Calculated properties

Formula; Symmetry; System; Theory; Remark; Static dielectric constant κ; experiment
ordered Al0.5In0.5P0.5Sb0.5; Cm; -; DFT-PBEsol; doubtful; 15.1; -
Na2BaSrAs2; P-4m2; -; DFT-PBEsol; doubtful; 10.9; -
Mg2PN3; Cmc21; +1% axial strain in the [001] direction; DFT-PBEsol; -; 9.6; -
KBrI2; P63/mmc; -; DFT-PBEsol; -; 7.3; -
CaAlSiN3; P21; -; DFT-PBEsol; -; 11.2; -
CsHF; C2/m; -1.5% axial strain in the [100] direction; DFT-PBEsol; -; 6.5; -
H2MgO2; Cm; -; DFT-r2SCAN; -; 6.2; H2MgO2 (brucite, P-3m1): static permittivity 8.9
MgBeZn4Se2Te4; Cm; -; DFT-PBEsol; -; 10.4; -
LaYTl2TeS3; Pm; -; DFT-PBEsol; -; 21.2; -
ordered Ba0.5Sr1.5MgP2; Cm; -; DFT-r2SCAN; -; 14.5; -
Cd2SiS4; I-42m; -; r²SCAN+D3(BJ)-ATM; -; 8.5; -
ordered Cs0.5Rb0.5NaZrO3; Amm2; -; DFT-PBEsol; -; 10.1; -
Ru3As7P5; P1; -; DFT-PBEsol; doubtful; 25.9; -
Al4InP3Se3; Pmm2; on the lattice of Al4GaP3Se3; r²SCAN+D3(BJ)-ATM; -; 9.1; -
CdGaAlSe3Te; P1; -; DFT-PBEsol; -; 10.6; -
chalcopyrite NaPN2; I-42d; -; GAM; -; 9.9; -
MgTlO6I; P312; -; DFT (LDA); doubtful; 14.5; -
orthorhombic ZnSiN2; Pna21; +1% biaxial strain in the (001) plane; DFT-r2SCAN; -; 9.6; -
ordered Cs3AuI0.5Br1.5; C2; -; DFT-r2SCAN; -; 5.6; -
rock-salt CaO; Fm-3m; +1.8% shear strain between [110] and [001]; DFT-PBEsol; -; 15.7; unstrained CaO (Fm-3m): static permittivity 11.1 (infrared dielectric response)
CsRbIn2Br6; Cm; -; DFT-r2SCAN; -; 5.3; -
orthorhombic BeSiN2; -; under an applied pressure of 10 GPa; DFT-PBEsol; -; 8.4; -
LaGeTaO6; P-31c; -; DFT-r2SCAN; -; 22.6; -
HfTi2SnC4; P3m1; -; DFT-PBEsol; doubtful; 29.9; -
Ba2Ag2S2Se; C2/m; -; N12; doubtful; 12.9; -
δ-TaNO; -; under biaxial strain of -1.5% in the (001) plane; DFT-PBEsol; -; 30.0; -
LiCdAlTe3; Cm; -; DFT-PBEsol; -; 9.6; -
Mg2SO; Cmmm; -; DFT-PBEsol; -; 6.9; -
HgBeZn2S4; R3m; -; DFT-PBEsol; doubtful; 11.4; -
SrHSCl; P63mc; -; DFT-PBEsol; -; 5.5; -
Cd3ZnTe4; Pmm2; -; DFT-PBEsol; doubtful; 11.9; -
ordered Al1.5Ga0.5O3; Pc; +2% axial strain in the [010] direction; DFT-PBEsol; -; 13.5; -